Simulation summary

1. Bi3Ni2Hf2 in R3m, #160: LDA average volume per atom 22.4 Å^3/atom
2. defect chalcopyrite Al2HgSe4: r2SCAN average volume per atom 26.1 Å^3/atom [experiment: volume 24.99 Å³/atom (diffraction)]
3. MoNbNaO6 in Cm, #8: optB86b-vdW average volume per atom 13.7 Å^3/atom
4. cubic perovskite MoPbO3 in Pm-3m, #221: r2SCAN average volume per atom 12.9 Å^3/atom
5. ThRuC2 in Amm2: r2SCAN average volume per atom 14.5 Å^3/atom
6. Ba2HgWO6 in Fm-3m: HSE06 average volume per atom 15.1 Å^3/atom
7. monoclinic lanthanum(III) phosphate: r2SCAN average volume per atom 12.9 Å^3/atom [experiment: volume 12.74 Å³/atom (diffraction)]
8. ordered Zr0.5Ti0.5O2 in Pc, #7: r2SCAN average volume per atom 10.8 Å^3/atom
9. RbGeIBr2 in Pmc2_1, #26: r2SCAN+rVV10 average volume per atom 35.6 Å^3/atom
10. PbSnAs2O8 in C2/m, #12: r2SCAN average volume per atom 14.5 Å^3/atom
11. CaICl in P3m1: r2SCAN average volume per atom 35.3 Å^3/atom
12. BaNaP in P6_3/mmc, #194: r2SCAN+rVV10 average volume per atom 28.1 Å^3/atom [experiment: BaNaP (P-62m): volume 28.37 Å³/atom (diffraction)]